With r2SCAN+rVV10, we obtain for orthorhombic cesium tetraiodocadmate [#62] (no spin) an average volume per atom of 47.9 Å³/atom. Experimentally, Cs2CdI4 (P21/m) has a volume of 48.51 Å³/atom (diffraction). Calculations on ScGeSe₃ [#148] with r²SCAN yield a total magnetic moment per atom of 0.00 Bohr magnetons per atom. Calculations on a (101̄0) slab of ScS (scandium monosulfide) [#194] with r²SCAN yield a workfunction of 3.60 eV. With OFR2, we obtain for Fe₃Sn intermetallic [#194] a heat of formation of 0.06 eV/atom. Calculations on NbTiSrTl₅Se₈ [#7] with r2SCAN+rVV10 yield a B0 of 21 GPa. Calculations on YAsO₃ [#92] with HSE06 yield a computed direct band gap of 4.39 eV and a computed E_gap with SO coupling of 4.37 eV. With r2SCAN+rVV10, we obtain for a (102) slab of Bi₂Sb (bismuth antimonide) [#139] a workfunction of 4.18 eV. With G0W0@r2SCAN, we obtain for TaW₃ intermetallic [#123] (start: r²SCAN) a G0W0 electron lifetime at 2 eV of 17.7 fs, a G₀W₀ IMFP for 2 eV electrons of 13.0 nm, a hot-hole lifetime at 2 eV (G0W0) of 10.0 fs, an inelastic mean free path (IMFP) of 2 eV holes from G₀W₀ of 4.5 nm and a G₀W₀ IMFP for 5 eV electrons of 1.4 nm. Calculations on wolframite-type manganese tungstate with HSE06 yield a heat of formation of -2.16 eV/atom. Measurements on it find a formation enthalpy of -2.254 eV/atom (monoclinic, 298 K). Calculations on Mg₂Si₂C₂O₃ [#164] with r²SCAN yield a heat of formation of -1.88 eV/atom. Calculations on ScHf₃B₂BiS [#156] with r²SCAN yield a heat of formation of -0.94 eV/atom. Calculations on La₃Au₃Bi₃As (lanthanum gold bismuth arsenide) [#161] (temperature: 900, bands: hse06, carriers: holes, doping: 19) with strained cells' stresses (r2SCAN) yield a longitudinal modulus used as AMSET input of 119 GPa. With r2SCAN+rVV10, we obtain for SnCs₂SbF [#160] a total magnetic moment per atom of 0.00 Bohr magnetons per atom. With r2SCAN, with independent particles, we obtain for LiRu₂Os₃B₉ (lithium ruthenium osmium boride) [#189] a film extinction coefficient at 248 nm of 2.54 and a film refractive index at 248 nm of 2.35. Calculations on Zr₂Si (dizirconium silicide) [#140] with r²SCAN yield an energy relative to competing phases of -46 meV per atom and a DOS at EF of 0.44 per eV per atom. With r2SCAN+rVV10, we obtain for CoAl3O6 [R3] a total magnetic moment per atom of 0.00 Bohr magnetons per atom. With HSE06, we obtain for NaBr₂Cl [#62] a computed direct band gap of 2.50 eV. With HSE06, we obtain for KMgAlP₂ (potassium magnesium aluminum phosphide) [#10] a total magnetic moment per atom of 0.00 Bohr magnetons per atom. With r²SCAN, we obtain for Cs₂LiCu₅Se₆ (cesium lithium copper selenide) [#115] a volumetric mass density of 5.48 g/cc, an energy relative to competing phases of 67 meV per atom, a cohesive energy of 3.29 eV/atom and a DOS at EF of 0.62 per eV per atom. Calculations on Zn₃Ge₂Te₅ [#160] with HSE06 yield a computed direct band gap of 1.28 eV and a computed E_gap with SO coupling of 1.05 eV. With r2SCAN+rVV10, we obtain for Rb₃Cu₅Se₅ (rubidium copper selenide) [#63] a volumetric mass density of 4.23 g/cc, a cohesive energy of 3.38 eV/atom and a DOS at EF of 0.241 per eV per atom. Calculations on AgSbS₂ (silver antimony sulfide) [#148] with r2SCAN+rVV10 yield a computed band gap of 0.92 eV. Experiment gives AgSbS2 (miargyrite, monoclinic, Cc) a band gap of 1.72 eV (powder, diffuse reflectance spectroscopy). Calculations on CsInSe₂ (cesium indium selenide) [#15] (temperature: 300, mass of: Cs, mass: 23.0) with Boltzmann equation in r2SCAN+rVV10, with Cs's mass set to 23 yield a relative coherence contribution to the lattice thermal conductivity at 300 K (BTE, r2SCAN, one element's mass changed) of 38.48 %, a four-phonon contribution to the total scattering rate of heat-carrying phonons at 300 K with one element's mass modified (BTE, r2SCAN) of 27.0 %, a phonon MFP at 50% κL accumulation at 300 K from the r2SCAN BTE with the atomic mass of one element modified of 12.1 nm, a κL along a at 300 K (BTE, r2SCAN, one element's mass modified) of 0.52 W/(m K), a b-axis lattice thermal conductivity at 300 K (BTE, r2SCAN) with the atomic mass of one element changed of 0.51 W/(m K) and a c-axis lattice thermal conductivity at 300 K from the Boltzmann transport equation in r2SCAN with the atomic mass of one element altered of 0.25 W/(m K). Calculations on Th₃Ge₂ (thorium germanide) [#127] with r²SCAN yield a minimum plasma frequency over all directions of 2.81 eV, a max. eigenvalue of the ωp tensor of 3.18 eV, a plasma frequency along the a axis of 3.18 eV, a ħω_p,b of 3.18 eV, a plasma frequency ωp along c of 2.81 eV and an rms Fermi velocity of 3.40 10⁵ m/s. With Boltzmann equation in r2SCAN, we obtain for Pt₃CuBS₅ [#17] (temperature: 300) an average lattice thermal conductivity at 300 K from the Boltzmann transport equation with r2SCAN of 18.54 W/(m K), a smallest principal value of the lattice thermal conductivity tensor at 300 K calculated with the r²SCAN functional of 9.01 W/(m K), a maximum-to-minimum directional phonon thermal conductivity ratio at 300 K from the r²SCAN functional of 2.6, a r2SCAN average phonon linewidth-to-frequency ratio at 300 K of 0.7 % and a ratio of coherence conductivity κc to total lattice thermal conductivity κL at 300 K (BTE with the r2SCAN functional) of 1.74 %. With r2SCAN+U, we obtain for CaCoRh₂O₅ (calcium cobalt rhodium oxide) [#63] a computed direct band gap of 1.21 eV. With r2SCAN's bands fitted to HSE06's (with spin-orbit coupling), we obtain for PdBr₂ (palladium bromide) [#58] (temperature: 600, bands: hse06, carriers: electrons, doping: 19) an energy gap Eg of the band structure used, at the HSE06+SOC level of 2.00 eV. With B3LYP, we obtain for Ti₂SnO₆ (titanium tin oxide) [#12] a computed band gap of 4.16 eV. Calculations on Sr2TiTaO6 [I4/m] with r²SCAN yield a reflectance difference between polarizations at 555 nm of 0 points. Calculations on HfCeSbO₆ [#149] (temperature: 300) with Boltzmann equation in r2SCAN yield an average relative linewidth ⟨Γ/ω⟩ at 300 K from the r2SCAN phonon Boltzmann equation of 1.25 % and a ratio of coherence conductivity κc to total lattice thermal conductivity κL at 300 K (BTE with the r2SCAN functional) of 2.24 %. With r²SCAN, we obtain for Ta₉W intermetallic [#83] a bulk resistivity at room temperature of 18.8 micro-ohm cm. Calculations on Mg₂HgCdS₄ (magnesium mercury cadmium sulfide) [#121] with HSE06 with independent particles, at long wavelengths yield a HSE06 independent-particle birefringence in the long-wavelength limit of 0.002 and a zero-frequency refractive index n(0) from HSE06 bands in the IPA of 2.17.